{"formula": "RbPF6", "sg": "R-3, no. 148", "xc": "r2SCAN0", "V/N [Å^3/atom]": 14}
{"formula": "LiOsO3", "sg": "Pnnm, no. 58", "xc": "r²SCAN", "largest atomic magnetic moment [μB]": 1.01, "Js [T]": 0.00, "energetic preference for ferromagnetism over the lowest-lying alternative ordering [meV per magnetic atom]": -176}
{"formula": "Na2Ti2Sb2O", "sg": "I4/mmm, no. 139", "xc": "GGA-PBE", "ρ_calc [g cm⁻³]": 4.60, "energy relative to competing phases [meV/atom]": -36, "cohesion energy [eV atom⁻¹]": 4.12, "density of states at the Fermi level [per eV per atom]": 0.55}
{"formula": "LaNiPt4", "sg": "P-6m2, no. 187", "xc": "GGA-PBE", "ρ_calc [g cm⁻³]": 14.87, "energy relative to competing phases [meV/atom]": -5, "cohesion energy [eV atom⁻¹]": 5.89, "density of states at the Fermi level [per eV per atom]": 0.76}
{"formula": "Cr2Ir3B4", "sg": "Cmmm, no. 65", "xc": "r²SCAN", "ρ_calc [g cm⁻³]": 12.97, "energy relative to competing phases [meV/atom]": 46, "cohesion energy [eV atom⁻¹]": 6.18, "density of states at the Fermi level [per eV per atom]": 0.39}
{"formula": "K4Se3", "sg": "R-3m, no. 166", "xc": "r2SCAN+rVV10", "enthalpy of formation [eV atom⁻¹]": -1.2}
{"formula": "SrPd2Si2", "sg": "I4/mmm, no. 139", "xc": "r²SCAN", "bulk elastic modulus [GPa]": 100}
{"formula": "U2SbN2", "sg": "I4/mmm, no. 139", "xc": "r2SCAN+rVV10", "ρ_calc [g cm⁻³]": 11.21, "energy relative to competing phases [meV/atom]": -184, "cohesion energy [eV atom⁻¹]": 6.38, "density of states at the Fermi level [per eV per atom]": 0.47, "experiment": "density 11.116 g/cm³ ((Na0.25Bi0.75)2O2Cl type, X-ray density)"}
{"formula": "VMnNi2Sb2", "sg": "I-42d, no. 122", "xc": "r2SCAN+rVV10", "net magnetization [μB/atom]": 1.0}
{"formula": "CBr3F", "sg": "Pnma, no. 62", "xc": "r2SCAN+D4", "ρ_calc [g cm⁻³]": 3.42, "energy relative to competing phases [meV/atom]": 194}
{"formula": "Mg3WO6", "sg": "R3, no. 146", "xc": "r²SCAN", "net magnetization [μB/atom]": 0.0}
{"formula": "CdMn3O4", "sg": "P63mc, no. 186", "xc": "r2SCAN+U", "V/N [Å^3/atom]": 14}
{"formula": "FeV2SbO8", "sg": "Immm, no. 71", "xc": "r2SCAN+U", "ρ_calc [g cm⁻³]": 5.40, "energy relative to competing phases [meV/atom]": 6}
{"formula": "EuAlTeO6", "sg": "P312, no. 149", "xc": "r²SCAN", "calculated smallest valence-to-conduction band separation at the same k-point [eV]": 0.65}
{"formula": "Cs2CdI4", "sg": "I-42m, no. 121", "xc": "r2SCAN+rVV10", "V/N [Å^3/atom]": 47, "experiment": "Cs2CdI4 (P21/m): volume 48.66 Å³/atom (295 K, diffraction)"}
{"formula": "Li3Al2VO6", "sg": "C2/m, no. 12", "xc": "r2SCAN+U", "ρ_calc [g cm⁻³]": 3.66, "energy relative to competing phases [meV/atom]": 21}
{"formula": "Sr2Ga2B2O5(BO3)2", "sg": "P-1, no. 2", "xc": "DD-r2SCANH with spin-orbit coupling", "minimum direct energy gap less the fundamental gap with the dielectric-dependent hybrid DD-r²SCANH [eV]": 0.16}
{"formula": "TaMoTe4", "sg": "P-62m, no. 189", "xc": "r2SCAN+rVV10", "net magnetization [μB/atom]": 0.0}
{"formula": "ScAuIn", "sg": "P-62m, no. 189", "case": "spin polarisation off", "xc": "r²SCAN", "V/N [Å^3/atom]": 20}
{"formula": "GdIr6B3", "sg": "P-6, no. 174", "xc": "r²SCAN", "largest atomic magnetic moment [μB]": 7.06, "Js [T]": 0.61, "absolute DOS spin polarization at EF [%]": 10, "energetic preference for ferromagnetism over the lowest-lying alternative ordering [meV per magnetic atom]": 2}
{"formula": "Zr3Si2OS3", "sg": "P4/nmm, no. 129", "xc": "GGA-PBE", "net magnetization [μB/atom]": 0.0}
{"formula": "VBr2", "sg": "R-3m", "xc": "r2SCAN+rVV10", "V/N [Å^3/atom]": 25}
{"formula": "W2CoB", "sg": "Cmcm, no. 63", "xc": "r²SCAN", "G-modulus [GPa]": 97.2, "tensile modulus [GPa]": 262}
{"formula": "Pb4HgS5", "sg": "C2/m", "xc": "r2SCAN+rVV10", "enthalpy of formation [eV atom⁻¹]": -0.6}
{"formula": "Ca2Co2Si", "sg": "Immm, no. 71", "xc": "r²SCAN", "V/N [Å^3/atom]": 19}
{"formula": "allabogdanite (Fe2P)", "xc": "r²SCAN", "largest atomic magnetic moment [μB]": 2.72, "Js [T]": 1.07, "absolute DOS spin polarization at EF [%]": 50, "energetic preference for ferromagnetism over the lowest-lying alternative ordering [meV per magnetic atom]": 125, "experiment": "Fe2P (P-62m): ordered moment 0.92 μB (single crystal, for Fe, 77 K, polarized neutron diffraction at liquid-nitrogen temperature), net moment 0.98 μB/atom (by magnetisation measurements, on a single crystal)"}
{"formula": "AgBiOS", "sg": "P4/nmm, no. 129", "xc": "GGA-PBE", "net magnetization [μB/atom]": 0.0}
{"formula": "Mn3Cu3GeAs2", "sg": "P-62m, no. 189", "xc": "GGA-PBE", "largest atomic magnetic moment [μB]": 3.51, "Js [T]": 0.00, "absolute DOS spin polarization at EF [%]": 0.0, "energetic preference for ferromagnetism over the lowest-lying alternative ordering [meV per magnetic atom]": -145}
{"formula": "VOF", "sg": "Pna21, no. 33", "xc": "r2SCAN+rVV10", "ρ_calc [g cm⁻³]": 4.49, "energy relative to competing phases [meV/atom]": 58, "cohesion energy [eV atom⁻¹]": 5.84, "experiment": "VOF (rutile, P42/mnm): density 4.41 g/cm³ (X-ray density, X-ray cell)"}
{"formula": "LiCrVF6", "sg": "P42nm", "xc": "r2SCAN+U", "net magnetization [μB/atom]": 0.7}
{"formula": "Ca2TiO4", "sg": "Fddd", "xc": "r²SCAN", "V/N [Å^3/atom]": 14}
{"formula": "LaTiO3", "sg": "Imma, no. 74", "xc": "r²SCAN", "calculated energy gap [eV]": 0.0, "experiment": "LaTiO3 (orthorhombic perovskite, Pbnm, Pnma): band gap 0.2 eV"}